Relaxed structures from a DFT study of interstitial P in MoO3 (Pnma)

They can include metastable forms and reference structures, such as a clean host or a free molecule. Learned potentials proposed many of the starting structures, and made any amorphous part.

A periodic cell (Mo32O96P, charge -1), relaxed in HSE06 with forces of up to 0.15 eV/Å left:
129
Lattice="0 7.3568 -7.8071 0 -7.3568 -7.8071 -13.7642 0 0" pbc="T T T"
O -5.933 -0.941 -13.671
O -1.219 -0.923 -13.723
O -3.77 0.861 -13.68
O -9.982 -0.914 -13.578
O -12.552 0.922 -13.6
O -7.754 0.95 -13.626
Mo -5.406 0.833 -13.489
Mo -8.335 -0.935 -13.436
Mo -1.414 -0.921 -12.014
Mo -1.419 2.759 -12.015
O -5.666 -2.816 -11.804
O -3.049 -0.93 -11.809
O -3.056 2.759 -11.827
O -0.894 -2.759 -11.707
O -12.863 -0.92 -11.713
O -8.12 -0.903 -11.688
O -0.902 0.918 -11.709
O -5.635 0.951 -11.702
O -12.877 2.759 -11.711
O -8.17 2.759 -11.656
O -10.713 -2.778 -11.602
O -10.714 0.941 -11.607
Mo -12.349 -2.759 -11.409
Mo -12.35 0.921 -11.41
Mo -8.343 -4.598 -9.989
Mo -5.439 -2.673 -10.046
O -3.797 -2.717 -9.878
O -1.216 -4.598 -9.816
O -7.767 -2.77 -9.806
O -5.929 -0.92 -9.807
O -1.216 -0.921 -9.819
Mo -5.403 0.959 -9.757
O -3.759 0.955 -9.821
O -1.22 2.759 -9.823
Mo -5.403 4.558 -9.756
O -3.759 4.563 -9.821
O -12.554 -2.759 -9.699
O -9.977 -0.926 -9.674
O -12.555 0.918 -9.7
O -7.824 0.894 -9.714
O -10.017 2.759 -9.671
O -6 2.758 -9.725
O -12.555 4.6 -9.7
O -7.824 4.624 -9.713
O -9.955 -4.598 -9.649
O -6.033 -4.598 -9.602
Mo -8.373 2.758 -9.618
Mo -8.332 -0.912 -9.531
Mo -1.419 -4.598 -8.109
Mo -1.422 -0.921 -8.111
Mo -1.414 2.759 -8.114
Mo -1.422 6.439 -8.111
O -5.628 -6.053 -7.851
O -3.056 -4.598 -7.912
O -5.628 -3.142 -7.852
O -3.058 -0.923 -7.915
O -5.653 0.886 -7.856
O -3.048 2.759 -7.907
O -5.652 4.631 -7.856
O -3.058 6.441 -7.915
O -0.905 -6.436 -7.802
O -12.872 -4.598 -7.809
O -7.755 -4.598 -7.826
P -6.206 -4.598 -7.838
O -0.905 -2.76 -7.802
O -8.111 -0.986 -7.782
O -12.877 -0.922 -7.807
O -0.901 0.919 -7.806
O -12.869 2.759 -7.808
O -8.178 2.76 -7.794
O -0.901 4.599 -7.806
O -12.877 6.439 -7.807
O -8.111 6.503 -7.782
O -10.717 -6.438 -7.702
O -10.718 -2.758 -7.703
O -10.722 0.9 -7.708
O -10.722 4.617 -7.708
Mo -12.351 -6.437 -7.505
Mo -12.351 -2.759 -7.505
Mo -12.356 0.916 -7.505
Mo -12.356 4.602 -7.505
O -6.003 -4.598 -6.092
Mo -5.431 0.952 -6.013
O -6.015 2.759 -5.977
Mo -5.43 4.566 -6.011
O -9.943 -4.598 -5.865
O -1.212 -4.598 -5.916
O -3.77 -2.7 -5.873
O -5.933 -0.898 -5.863
O -1.22 -0.916 -5.916
O -7.838 0.886 -5.868
O -3.786 0.955 -5.927
O -10.038 2.759 -5.852
Mo -8.398 2.758 -5.941
O -1.219 2.759 -5.916
O -7.838 4.631 -5.868
O -3.785 4.563 -5.927
O -12.552 -2.762 -5.793
O -7.754 -2.788 -5.819
O -9.982 -0.926 -5.771
O -12.553 0.919 -5.793
O -12.553 4.599 -5.793
Mo -5.407 -2.672 -5.681
Mo -8.316 -4.598 -5.592
Mo -8.336 -0.904 -5.629
Mo -1.414 -0.917 -4.207
Mo -1.412 2.759 -4.207
O -3.049 -0.908 -4.002
O -5.666 0.977 -3.997
O -3.047 2.758 -3.995
O -5.635 -2.789 -3.894
O -0.902 -2.757 -3.902
O -12.863 -0.92 -3.906
O -8.12 -0.937 -3.881
O -0.894 0.92 -3.9
O -12.874 2.759 -3.903
O -8.206 2.76 -3.935
O -10.714 -2.781 -3.8
O -10.713 0.939 -3.795
Mo -12.35 -2.76 -3.603
Mo -12.349 0.92 -3.602
Mo -5.439 0.834 -2.239
O -3.797 0.878 -2.07
O -5.929 -0.919 -1.999
O -1.216 -0.918 -2.012
O -7.767 0.931 -1.999
O -9.977 -0.913 -1.867
O -12.553 0.92 -1.891
Mo -8.331 -0.926 -1.723

A periodic cell (Mo32O96P, charge -2, net moment 3 μB), relaxed in HSE06 with forces of up to 0.20 eV/Å left:
129
Lattice="0 7.3568 -7.8071 0 -7.3568 -7.8071 -13.7642 0 0" pbc="T T T"
Mo -5.437 0.877 -13.855
O -3.79 0.91 -13.754
O -5.978 -0.945 -13.693
O -1.198 -0.947 -13.746
O -9.965 -0.864 -13.601
O -12.521 0.874 -13.635
O -7.746 0.934 -13.599
Mo -8.323 -0.936 -13.397
Mo -1.396 -0.927 -12.024
Mo -1.418 2.759 -11.992
O -3.033 -0.913 -11.836
O -5.639 0.935 -11.774
O -0.842 0.901 -11.772
O -3.051 2.759 -11.832
O -5.639 -2.788 -11.706
O -0.87 -2.736 -11.685
O -12.824 -0.91 -11.687
O -8.153 -0.908 -11.653
O -12.878 2.759 -11.736
O -8.221 2.76 -11.653
O -10.672 -2.781 -11.575
O -10.722 0.968 -11.635
Mo -12.314 -2.76 -11.407
Mo -12.355 0.926 -11.383
Mo -8.108 -4.597 -10.005
Mo -5.453 0.942 -9.974
Mo -5.453 4.577 -9.974
Mo -5.428 -2.713 -9.934
O -3.807 0.963 -9.856
O -3.807 4.555 -9.855
O -1.239 -4.598 -9.785
O -7.773 -2.758 -9.778
O -3.781 -2.742 -9.821
O -5.967 -0.902 -9.805
O -1.214 -0.848 -9.829
O -6.076 2.759 -9.835
O -1.227 2.758 -9.802
O -6.108 -4.597 -9.738
O -12.521 -2.724 -9.693
O -7.827 0.893 -9.699
O -12.513 0.971 -9.678
O -10.014 2.76 -9.678
O -12.513 4.548 -9.679
O -7.827 4.626 -9.699
O -9.975 -0.934 -9.615
Mo -8.37 2.759 -9.593
O -9.839 -4.597 -9.527
Mo -8.325 -0.906 -9.486
Mo -1.418 -0.852 -8.114
Mo -1.42 2.758 -8.069
Mo -1.419 6.371 -8.114
Mo -1.477 -4.6 -7.999
O -12.985 -4.601 -7.856
O -3.117 -4.6 -7.877
O -3.054 -0.889 -7.925
O -3.055 2.756 -7.886
O -3.055 6.409 -7.924
O -5.642 -6.457 -7.84
O -0.83 -6.515 -7.849
O -10.681 -5.958 -7.778
P -9.939 -4.597 -7.775
O -8.376 -4.596 -7.776
O -10.682 -3.237 -7.779
O -5.642 -2.737 -7.84
O -0.831 -2.683 -7.85
O -8.102 -0.975 -7.751
O -12.823 -0.839 -7.837
O -0.883 0.947 -7.778
O -5.64 0.952 -7.843
O -12.854 2.76 -7.774
O -8.174 2.759 -7.774
O -5.641 4.567 -7.843
O -0.886 4.57 -7.779
O -12.83 6.358 -7.837
O -8.103 6.494 -7.751
O -10.664 0.946 -7.665
O -10.666 4.577 -7.665
Mo -12.571 -6.427 -7.513
Mo -12.572 -2.772 -7.514
Mo -12.302 0.931 -7.467
Mo -12.305 4.587 -7.467
Mo -5.456 0.942 -6.066
Mo -5.456 4.577 -6.066
O -9.843 -4.597 -6.018
O -1.228 -4.598 -5.967
Mo -5.436 -2.715 -6.048
O -6.11 -4.597 -5.932
O -3.789 -2.748 -5.947
O -5.978 -0.893 -5.885
O -1.198 -0.893 -5.94
O -3.811 0.952 -5.93
Mo -8.377 2.76 -5.941
O -6.074 2.759 -5.875
O -3.811 4.566 -5.931
O -7.745 -2.772 -5.791
O -12.528 -2.715 -5.829
O -9.964 -0.974 -5.795
O -12.516 0.922 -5.751
O -7.846 0.886 -5.84
O -10.014 2.76 -5.79
O -1.218 2.759 -5.821
O -12.519 4.596 -5.752
O -7.846 4.633 -5.84
Mo -8.107 -4.597 -5.559
Mo -8.323 -0.902 -5.59
Mo -1.397 -0.911 -4.217
Mo -1.432 2.758 -4.082
O -5.639 -2.772 -3.966
O -0.843 -2.739 -3.965
O -3.034 -0.925 -4.028
O -3.071 2.759 -3.954
O -12.824 -0.929 -3.882
O -0.869 0.896 -3.879
O -5.64 0.951 -3.899
O -8.196 2.759 -3.911
O -10.723 -2.808 -3.831
O -8.154 -0.93 -3.846
O -10.671 0.943 -3.769
O -12.827 2.759 -3.849
Mo -12.355 -2.766 -3.577
Mo -12.313 0.92 -3.596
Mo -5.428 0.875 -2.127
O -1.215 -0.991 -2.022
O -5.968 -0.936 -1.998
O -7.774 0.921 -1.97
O -3.782 0.903 -2.015
O -12.516 0.881 -1.886
O -9.975 -0.905 -1.809
Mo -8.326 -0.931 -1.678

A periodic cell (Mo32O96P, charge -3), relaxed in HSE06 with forces of up to 0.17 eV/Å left:
129
Lattice="0 7.3568 -7.8071 0 -7.3568 -7.8071 -13.7642 0 0" pbc="T T T"
O -5.942 -0.942 -13.665
O -1.236 -0.923 -13.708
O -3.781 0.857 -13.668
O -9.982 -0.908 -13.597
O -12.533 0.924 -13.618
O -7.763 0.954 -13.626
Mo -8.341 -0.932 -13.458
Mo -5.411 0.828 -13.48
Mo -1.426 -0.921 -11.915
Mo -1.427 2.759 -11.921
O -5.67 -2.813 -11.803
O -0.849 -2.76 -11.758
O -3.073 -0.928 -11.79
O -0.853 0.918 -11.764
O -3.076 2.759 -11.808
O -12.825 -0.92 -11.719
O -8.123 -0.906 -11.696
O -5.652 0.952 -11.695
O -12.841 2.759 -11.716
O -8.175 2.759 -11.658
O -10.711 -2.78 -11.631
O -10.712 0.944 -11.637
Mo -12.355 -2.76 -11.424
Mo -12.356 0.922 -11.425
Mo -8.344 -4.598 -10.001
Mo -5.437 -2.671 -10.039
O -3.805 -2.708 -9.866
O -1.236 -4.598 -9.799
O -7.771 -2.778 -9.809
O -5.942 -0.919 -9.812
O -1.233 -0.92 -9.805
O -3.773 0.955 -9.81
O -1.234 2.759 -9.812
O -3.773 4.563 -9.81
O -9.953 -4.598 -9.666
O -12.534 -2.758 -9.716
O -9.976 -0.932 -9.691
O -12.535 0.917 -9.717
O -7.837 0.897 -9.719
Mo -5.41 0.955 -9.745
O -10.02 2.759 -9.684
O -6.016 2.759 -9.723
O -12.535 4.601 -9.717
O -7.836 4.621 -9.72
Mo -5.411 4.562 -9.746
O -6.02 -4.598 -9.585
Mo -8.336 -0.914 -9.551
Mo -8.38 2.759 -9.625
Mo -1.434 -4.598 -8.012
Mo -1.432 -0.921 -8.013
Mo -1.424 2.759 -8.022
Mo -1.432 6.439 -8.013
O -0.858 -6.436 -7.856
O -3.084 -4.598 -7.891
O -0.859 -2.76 -7.856
O -3.079 -0.925 -7.892
O -5.669 0.89 -7.852
O -0.854 0.92 -7.859
O -3.068 2.759 -7.89
O -5.669 4.626 -7.852
O -0.854 4.597 -7.859
O -3.079 6.443 -7.892
O -5.643 -6.063 -7.843
O -12.838 -4.598 -7.816
O -7.76 -4.598 -7.824
P -6.207 -4.598 -7.831
O -5.643 -3.133 -7.843
O -8.111 -0.981 -7.79
O -12.841 -0.922 -7.812
O -12.832 2.759 -7.814
O -8.174 2.758 -7.801
O -12.841 6.44 -7.812
O -8.111 6.499 -7.79
O -10.716 -6.435 -7.733
O -10.716 -2.761 -7.733
O -10.72 0.901 -7.736
O -10.72 4.617 -7.736
Mo -12.358 -6.436 -7.52
Mo -12.358 -2.76 -7.52
Mo -12.362 0.916 -7.52
Mo -12.362 4.602 -7.52
O -6.004 -4.598 -6.095
Mo -5.431 0.952 -6.004
Mo -8.397 2.759 -5.953
O -6.025 2.759 -5.969
Mo -5.431 4.565 -6.004
O -9.949 -4.598 -5.878
O -1.233 -4.598 -5.907
O -3.78 -2.696 -5.86
O -5.942 -0.898 -5.858
O -1.236 -0.916 -5.9
O -7.847 0.89 -5.869
O -3.793 0.956 -5.922
O -10.034 2.759 -5.86
O -1.236 2.759 -5.898
O -7.847 4.628 -5.869
O -3.793 4.561 -5.922
O -12.533 -2.762 -5.811
O -7.764 -2.793 -5.819
O -9.982 -0.931 -5.789
O -12.534 0.919 -5.81
O -12.534 4.599 -5.81
Mo -5.411 -2.667 -5.673
Mo -8.341 -0.907 -5.651
Mo -8.331 -4.598 -5.596
Mo -1.426 -0.918 -4.108
Mo -1.424 2.759 -4.112
O -0.853 -2.758 -3.957
O -3.073 -0.911 -3.982
O -0.85 0.921 -3.951
O -5.671 0.974 -3.995
O -3.071 2.759 -3.974
O -5.652 -2.792 -3.888
O -12.825 -0.919 -3.912
O -8.123 -0.932 -3.889
O -12.84 2.759 -3.908
O -8.193 2.759 -3.946
O -10.712 -2.782 -3.83
O -10.711 0.942 -3.824
Mo -12.356 -2.76 -3.618
Mo -12.356 0.921 -3.617
Mo -5.437 0.831 -2.232
O -3.805 0.868 -2.059
O -5.943 -0.921 -2.005
O -1.233 -0.919 -1.998
O -7.771 0.939 -2.002
O -9.976 -0.907 -1.884
O -12.534 0.92 -1.908
Mo -8.336 -0.925 -1.744

A periodic cell (Mo32O96P, charge +5), relaxed in DD-RSH-CAM with forces of up to 0.15 eV/Å left:
129
Lattice="0 7.3568 -7.8071 0 -7.3568 -7.8071 -13.7642 0 0" pbc="T T T"
Mo -5.511 0.932 -14.001
O -3.899 0.929 -13.775
O -6.036 -0.916 -13.681
O -1.225 -0.945 -13.718
O -12.538 0.929 -13.575
O -7.745 0.905 -13.611
O -9.833 -0.927 -13.55
Mo -8.231 -0.919 -13.234
Mo -1.424 -0.912 -12.015
Mo -1.456 2.764 -12.01
O -5.699 -2.758 -11.756
O -3.039 -0.933 -11.835
O -3.071 2.775 -11.816
O -0.87 -2.757 -11.701
O -5.673 0.922 -11.734
O -0.9 0.925 -11.718
O -10.816 -2.755 -11.606
O -12.884 -0.934 -11.648
O -12.891 2.796 -11.649
O -8.144 2.768 -11.616
O -8.13 -0.903 -11.541
O -10.789 0.956 -11.479
Mo -12.418 -2.756 -11.338
Mo -12.412 0.924 -11.328
Mo -5.48 -2.757 -10.069
Mo -5.409 0.852 -10.06
Mo -5.452 4.599 -10.058
O -3.863 -2.759 -9.901
O -3.792 0.878 -9.92
O -6.021 -4.604 -9.755
O -1.239 -4.601 -9.789
O -6.019 -0.91 -9.757
O -1.239 -0.913 -9.789
O -6.071 2.727 -9.751
O -1.257 2.747 -9.774
O -12.067 4.6 -9.758
O -3.839 4.601 -9.832
O -7.809 -2.755 -9.7
O -7.943 0.981 -9.735
O -9.872 3.348 -9.67
O -7.607 4.597 -9.747
O -12.541 -2.756 -9.604
O -12.642 0.941 -9.646
O -9.964 -4.518 -9.538
O -9.962 -0.989 -9.535
Mo -8.055 2.748 -9.473
Mo -8.34 -4.55 -9.402
Mo -8.338 -0.958 -9.401
P -10.637 4.598 -9.276
Mo -1.472 -4.574 -8.103
Mo -1.474 -0.939 -8.103
Mo -1.474 2.688 -8.092
Mo -1.475 6.513 -8.092
O -5.682 -6.443 -7.899
O -3.09 -4.588 -7.941
O -5.698 -2.756 -7.892
O -3.092 -0.927 -7.943
O -5.68 0.927 -7.898
O -3.091 2.722 -7.916
O -5.672 4.601 -7.871
O -3.092 6.481 -7.92
O -0.909 -6.419 -7.772
O -12.845 -4.573 -7.764
O -0.93 -2.756 -7.819
O -12.843 -0.938 -7.762
O -0.911 0.905 -7.772
O -8.091 2.781 -7.819
O -0.838 4.6 -7.817
O -8.089 6.417 -7.82
O -10.791 -6.54 -7.721
O -8.083 -4.627 -7.731
Mo -12.365 -2.755 -7.666
O -8.079 -0.885 -7.73
O -10.792 1.034 -7.722
O -12.927 2.807 -7.747
O -10.835 4.595 -7.748
O -12.921 6.393 -7.745
O -10.751 -2.756 -7.576
Mo -12.396 -6.424 -7.455
Mo -12.396 0.915 -7.455
Mo -12.693 4.602 -7.377
Mo -5.508 -2.757 -6.204
Mo -5.511 0.911 -6.194
Mo -5.494 4.6 -6.17
O -3.894 -2.756 -6
O -3.899 0.912 -5.966
O -3.878 4.601 -5.964
O -6.03 -4.594 -5.868
O -1.253 -4.577 -5.893
O -6.031 -0.92 -5.867
O -1.255 -0.936 -5.893
O -6.036 2.758 -5.875
O -1.223 2.788 -5.909
O -9.884 -4.673 -5.768
O -12.753 -2.758 -5.837
O -7.798 -2.757 -5.826
O -9.883 -0.841 -5.771
O -12.537 0.916 -5.767
O -7.745 0.938 -5.802
O -7.753 4.599 -5.787
O -9.833 2.77 -5.739
O -12.594 4.599 -5.733
Mo -8.275 -4.606 -5.517
Mo -8.275 -0.909 -5.516
Mo -8.231 2.762 -5.426
Mo -1.456 -0.921 -4.202
Mo -1.424 2.755 -4.208
Mo -12.409 -2.757 -4.085
O -10.781 -2.757 -4.142
O -3.071 -0.93 -4.006
O -3.039 2.774 -4.029
O -5.63 -2.757 -3.927
O -0.906 -2.757 -3.87
O -5.674 0.922 -3.925
O -0.899 0.918 -3.91
O -12.89 -0.953 -3.843
O -8.146 -0.927 -3.808
O -12.882 2.777 -3.839
O -10.787 0.886 -3.671
O -8.128 2.746 -3.733
Mo -12.411 0.919 -3.521
Mo -5.409 0.992 -2.252
O -3.792 0.966 -2.113
O -1.254 -0.904 -1.965
O -9.871 -1.509 -1.86
O -6.074 -0.884 -1.946
O -7.953 0.862 -1.926
O -12.64 0.9 -1.839
Mo -8.055 -0.902 -1.666

A periodic cell (Mo32O96P, charge +4, net moment 1 μB), relaxed in DD-RSH-CAM with forces of up to 0.21 eV/Å left:
129
Lattice="0 7.3568 -7.8071 0 -7.3568 -7.8071 -13.7642 0 0" pbc="T T T"
Mo -5.442 0.82 -13.946
O -3.835 1.02 -13.766
O -5.748 -0.976 -13.656
O -1.128 -0.939 -13.718
O -9.779 -0.646 -13.663
O -7.686 0.952 -13.712
O -12.457 0.9 -13.613
Mo -8.91 0.638 -12.358
Mo -1.353 -0.944 -12.032
Mo -1.339 2.775 -12.023
O -2.972 -0.917 -11.86
O -5.662 -2.775 -11.776
O -2.945 2.742 -11.769
O -0.808 -2.765 -11.715
O -10.791 -2.723 -11.665
O -12.869 -0.915 -11.662
O -10.692 0.788 -11.66
O -5.695 0.882 -11.733
O -0.743 0.911 -11.718
O -12.805 2.709 -11.678
O -8.241 -0.611 -11.469
O -8.359 2.04 -11.467
Mo -12.433 0.901 -11.386
Mo -12.388 -2.779 -11.3
Mo -5.484 -2.794 -10.08
Mo -8.341 -4.595 -9.958
Mo -5.495 0.887 -10.036
Mo -5.506 4.565 -10.036
O -3.87 -2.778 -9.863
O -3.88 0.902 -9.856
O -6.035 -4.628 -9.782
O -1.165 -4.606 -9.821
O -9.946 -4.526 -9.772
O -7.768 -2.746 -9.829
O -1.173 -0.905 -9.812
O -6.066 2.72 -9.768
O -1.065 2.761 -9.802
O -7.875 4.499 -9.85
O -3.893 4.582 -9.837
O -6.02 -0.958 -9.727
O -12.474 0.911 -9.721
O -12.317 4.582 -9.662
O -12.453 -2.757 -9.617
O -9.941 2.721 -9.567
O -9.854 -0.989 -9.497
O -7.75 0.836 -9.414
Mo -8.315 2.712 -9.446
Mo -8.236 -0.987 -9.292
Mo -1.38 -4.595 -8.134
Mo -1.352 -0.929 -8.117
Mo -1.315 2.743 -8.12
Mo -1.325 6.445 -8.123
O -2.997 -4.618 -7.958
O -8.063 -4.466 -7.955
O -2.931 2.757 -7.992
O -2.964 -0.866 -7.902
O -8.381 6.197 -7.857
O -2.936 6.363 -7.905
O -5.678 -6.462 -7.838
O -0.834 -6.453 -7.815
O -10.741 -6.4 -7.807
O -12.863 -4.593 -7.77
O -5.66 -2.771 -7.783
O -0.865 -2.759 -7.823
O -12.827 -0.938 -7.754
O -5.64 0.928 -7.782
O -0.747 0.939 -7.818
O -12.633 2.824 -7.764
O -5.721 4.552 -7.838
O -0.659 4.583 -7.806
O -12.799 6.402 -7.799
O -10.719 0.815 -7.695
O -8.124 2.774 -7.707
O -8.061 -1.11 -7.569
Mo -12.346 -6.407 -7.503
O -10.703 -2.833 -7.543
Mo -12.369 4.612 -7.472
Mo -12.332 -2.784 -7.418
Mo -12.331 0.861 -7.426
O -10.484 4.924 -7.426
P -9.268 5.639 -6.767
Mo -8.081 -4.498 -6.27
Mo -5.39 4.57 -6.156
Mo -5.402 -2.714 -6.098
Mo -5.479 0.963 -6.092
O -3.775 4.424 -6.062
O -3.785 -2.783 -5.955
O -8.417 4.65 -5.976
O -6.096 -4.599 -5.866
O -1.192 -4.606 -5.908
O -1.143 -0.927 -5.912
O -3.866 1.029 -5.888
O -1.138 2.763 -5.924
O -9.644 -4.935 -5.81
O -5.951 -0.913 -5.804
O -7.851 0.873 -5.829
O -10.066 2.529 -5.806
Mo -8.457 2.691 -5.777
O -6.119 2.798 -5.826
O -12.531 4.616 -5.83
O -12.584 -2.783 -5.743
O -7.827 -2.793 -5.708
O -9.947 -0.885 -5.666
O -12.484 0.914 -5.749
Mo -8.329 -0.907 -5.615
Mo -1.345 -0.938 -4.222
Mo -1.346 2.732 -4.226
O -2.961 -0.955 -4.034
O -8.165 2.76 -3.953
O -2.959 2.759 -4.02
O -10.699 -2.851 -3.901
O -5.671 -2.797 -3.934
O -0.792 -2.775 -3.891
O -12.793 -0.942 -3.853
O -5.741 0.899 -3.896
O -0.828 0.903 -3.919
O -12.85 2.764 -3.857
O -8.045 -0.932 -3.83
O -10.725 0.948 -3.712
Mo -12.292 -2.763 -3.566
Mo -12.35 0.91 -3.54
Mo -5.483 0.877 -2.207
O -9.986 -0.975 -2.067
O -3.865 0.851 -2.078
O -1.15 -0.95 -2.005
Mo -8.37 -0.947 -1.992
O -6.076 -0.959 -1.921
O -12.584 0.912 -1.862
O -7.931 0.884 -1.936

A periodic cell (Mo32O96P, charge +2, net moment 1 μB), relaxed in DD-RSH-CAM with forces of up to 0.15 eV/Å left:
129
Lattice="0 7.3568 -7.8071 0 -7.3568 -7.8071 -13.7642 0 0" pbc="T T T"
O -5.932 -0.92 -13.733
O -1.217 -0.921 -13.724
O -7.746 0.938 -13.655
O -3.81 0.857 -13.709
O -12.568 0.92 -13.592
O -9.934 -0.924 -13.532
Mo -5.417 0.826 -13.511
Mo -8.317 -0.928 -13.381
Mo -1.386 -0.922 -12.036
Mo -1.388 2.759 -12.04
O -5.688 -2.805 -11.789
O -3.013 -0.927 -11.822
O -5.622 0.974 -11.797
O -3.017 2.759 -11.838
O -0.88 -2.758 -11.725
O -12.895 -0.92 -11.691
O -8.074 -0.904 -11.681
O -0.889 0.919 -11.728
O -12.911 2.759 -11.691
O -8.141 2.759 -11.677
O -10.765 -2.784 -11.587
O -10.767 0.943 -11.592
Mo -12.39 -2.759 -11.379
Mo -12.39 0.922 -11.382
Mo -5.474 -2.667 -10.086
Mo -8.362 -4.598 -9.949
O -3.862 -2.715 -9.889
O -1.217 -4.598 -9.821
O -7.774 -2.768 -9.782
O -5.957 -0.948 -9.752
O -1.219 -0.919 -9.822
O -7.779 0.921 -9.765
O -3.781 0.946 -9.838
Mo -5.391 0.96 -9.786
O -5.98 2.759 -9.789
O -1.224 2.759 -9.823
O -7.779 4.597 -9.765
Mo -5.392 4.557 -9.784
O -3.782 4.573 -9.837
O -12.57 -2.758 -9.69
O -9.927 -0.92 -9.657
O -12.572 0.919 -9.693
O -9.924 2.758 -9.67
O -12.572 4.598 -9.693
O -9.946 -4.598 -9.623
O -6.027 -4.598 -9.604
Mo -8.313 -0.913 -9.481
Mo -8.31 2.759 -9.545
Mo -1.39 -4.598 -8.134
Mo -1.391 -0.92 -8.134
Mo -1.384 2.759 -8.134
Mo -1.391 6.438 -8.134
O -3.016 -4.598 -7.917
O -3.017 -0.912 -7.916
O -3.009 2.759 -7.907
O -3.017 6.43 -7.916
O -0.889 -6.437 -7.823
O -5.63 -6.031 -7.847
O -12.901 -4.598 -7.786
O -7.739 -4.598 -7.843
P -6.206 -4.598 -7.849
O -5.63 -3.165 -7.848
O -0.889 -2.758 -7.823
O -12.91 -0.92 -7.785
O -8.094 -0.948 -7.786
O -5.633 0.941 -7.85
O -0.883 0.92 -7.823
O -12.904 2.759 -7.787
O -8.094 2.759 -7.805
O -5.633 4.576 -7.849
O -0.883 4.598 -7.823
O -12.91 6.437 -7.785
O -8.094 6.465 -7.786
O -10.771 -6.449 -7.689
O -10.771 -2.747 -7.689
O -10.772 0.911 -7.7
O -10.771 4.606 -7.7
Mo -12.392 -6.438 -7.474
Mo -12.392 -2.758 -7.474
Mo -12.394 0.917 -7.478
Mo -12.393 4.601 -7.478
O -6.006 -4.598 -6.106
Mo -5.461 0.959 -6.104
Mo -5.461 4.558 -6.103
O -9.909 -4.598 -5.854
O -1.212 -4.598 -5.921
O -3.81 -2.696 -5.902
O -5.932 -0.919 -5.926
O -1.217 -0.917 -5.917
O -7.772 0.878 -5.871
O -3.851 0.956 -5.934
Mo -8.401 2.759 -5.858
O -5.996 2.758 -5.893
O -1.216 2.759 -5.915
O -7.772 4.639 -5.871
O -3.851 4.562 -5.933
O -12.568 -2.759 -5.785
O -7.746 -2.777 -5.848
O -12.562 0.921 -5.788
O -10.009 2.758 -5.849
O -12.561 4.597 -5.788
Mo -5.417 -2.665 -5.704
O -9.934 -0.916 -5.725
Mo -8.311 -4.598 -5.576
Mo -8.317 -0.911 -5.573
Mo -1.386 -0.917 -4.229
Mo -1.386 2.759 -4.227
O -5.623 -2.813 -3.989
O -3.013 -0.911 -4.014
O -5.688 0.966 -3.982
O -3.011 2.759 -4.005
O -0.889 -2.758 -3.922
O -12.895 -0.919 -3.884
O -8.074 -0.936 -3.874
O -0.88 0.919 -3.918
O -12.906 2.759 -3.879
O -8.21 2.759 -3.878
O -10.767 -2.783 -3.785
O -10.765 0.944 -3.78
Mo -12.39 -2.761 -3.575
Mo -12.39 0.92 -3.571
Mo -5.474 0.828 -2.279
O -3.863 0.876 -2.082
O -1.219 -0.92 -2.015
O -7.774 0.929 -1.975
O -5.958 -0.891 -1.944
O -12.57 0.919 -1.883
O -9.927 -0.919 -1.85
Mo -8.313 -0.925 -1.674
